First-principles data

SCAN run on β-triniobium octabromide (remark: without LO-TO splitting) finished: highest Γ-point phonon frequency = 305 1/cm [measured: highest zone-centre phonon 310 cm⁻¹ (300 K, polarized Raman scattering)]
rev-vdW-DF2 run on SrFe2As2 in I4/mmm (remark: without LO-TO splitting) finished: highest Γ-point phonon frequency = 292 1/cm [measured: highest zone-centre phonon 264 cm⁻¹ (tetragonal ThCr2Si2 type, 300 K, polarized Raman scattering)]
LDA run on rock-salt PbSe in Fm-3m (remark: without LO-TO splitting) finished: highest Γ-point phonon frequency = 56 1/cm [measured: zone-centre TO phonon 44 cm⁻¹ (300 K)]
vdW-DF2 run on Ti2InC in P63/mmc (remark: without LO-TO splitting) finished: highest Γ-point phonon frequency = 567 1/cm
revPBE+D3 run on zirconium silicon sulfide (ZrSiS) in P4/nmm (remark: without LO-TO splitting) finished: highest Γ-point phonon frequency = 384 1/cm [measured: highest zone-centre phonon 347 cm⁻¹ (tetragonal PbFCl-type, single crystal, 300 K, Raman spectroscopy)]
r2SCAN+D4 run on monoclinic gallium(III) sulfide in Cc (remark: without LO-TO splitting) finished: highest Γ-point phonon frequency = 408 1/cm [measured: highest zone-centre phonon 407 cm⁻¹ (powder, Raman scattering)]
BLYP run on iron phosphorus trisulfide (FePS3) in C2/m (remark: it relaxed far from the starting structure; without LO-TO splitting) finished: highest Γ-point phonon frequency = 516 1/cm [measured: highest zone-centre phonon 580 cm⁻¹ (at room temperature, by Raman scattering, on a single crystal)]
PBEsol, harmonic, on the crystal relaxed again in that run on alpha-molybdenum trioxide (remark: relaxed again to an a axis 13% longer than its ground state's; without LO-TO splitting) finished: highest Γ-point phonon frequency = 1037 1/cm [measured: highest zone-centre phonon 995 cm⁻¹ (α, orthorhombic, powder, Raman-active modes only, Raman scattering)]
r2SCAN+D4 run on B1 silver fluoride (remark: without LO-TO splitting) finished: highest Γ-point phonon frequency = 200 1/cm [measured: zone-centre TO phonon 5.1 THz, or 170 cm⁻¹ (NaCl structure)]
RPBE run on 1T-zirconium disulfide (remark: it relaxed far from the starting structure; without LO-TO splitting) finished: highest Γ-point phonon frequency = 317 1/cm [measured: highest zone-centre phonon 332.7 cm⁻¹ (1T trigonal (phase I), powder, Raman scattering)]
PBEsol run on skutterudite CoAs3 in Im-3 (remark: without LO-TO splitting) finished: highest Γ-point phonon frequency = 326 1/cm
r2SCAN+D4 run on orthorhombic palladium diselenide (remark: without LO-TO splitting) finished: highest Γ-point phonon frequency = 268 1/cm [measured: highest zone-centre phonon 271.5 cm⁻¹ (orthorhombic puckered pentagonal layered, 300 K, Raman)]
vdW-DF3-opt2 run on AlC3Ta4 MAX phase (remark: without LO-TO splitting) finished: highest Γ-point phonon frequency = 681 1/cm [measured: highest zone-centre phonon 685 cm⁻¹ (α, highest Raman-active mode, E1g, Raman spectroscopy)]
revPBE+D3 run on diamond cubic Si in Fd-3m (remark: D3 may have made this false; without LO-TO splitting) finished: highest Γ-point phonon frequency = 527 1/cm [measured: highest zone-centre phonon 520.2 cm⁻¹ (diamond, single crystal, 298 K, Raman scattering)]
rev-vdW-DF2 run on monoclinic lanthanum vanadate (remark: without LO-TO splitting) finished: highest Γ-point phonon frequency = 875 1/cm [measured: highest zone-centre phonon 882 cm⁻¹ (single crystal, polarized Raman)]
HSE06 run on beta-potassium sulfate (remark: without LO-TO splitting) finished: highest Γ-point phonon frequency = 1193 1/cm [measured: highest zone-centre phonon 1146 cm⁻¹ (powder, Raman)]